Computed values

crystal  space group  system  theory  remark  result  observed
α-SnS  Pnma  -  GGA-PBEsol  doubtful: it relaxed to a cell whose proportions differ from the given one's by over 8%; without LO-TO splitting  top zone-centre optical mode 276 cm-1  -
CsPN₂  Fd3̄m  -  GGA-PBEsol  -  calculated band-gap energy 2.72 eV  -
NbTiFe  Imma  -  revTPSS  -  magnetization M 0.32 Bohr magnetons per atom  -
AlCo₂Ni  P4/mmm  -  r²SCAN  -  magnetization M 0.78 Bohr magnetons per atom  -
W₃MoS₂Se₆  P3m1  -  GFN1-xTB (tight binding)  doubtful: it relaxed to a cell whose proportions differ from the given one's by over 8%  cell volume per atom 18.5 Å3/atom  -
AlBN₂  P4̄m2  (110) biaxial strain, ε = +1.5%  DD-r2SCANH  -  calculated band-gap energy 5.16 eV  -
delafossite CuInO₂  R3̄m  under +3.6% shear between [0001] and [11̄00]  WC  without LO-TO splitting  top zone-centre optical mode 651 cm-1  unstrained CuInO2 (3-layer polytype, R-3m): highest zone-centre phonon 678 cm⁻¹ (powder, Raman)
Th₂As₂Se  P3̄m1  -  r²SCAN  doubtful  hole conductivity effective mass (directional harmonic mean) 0.782 m_e  -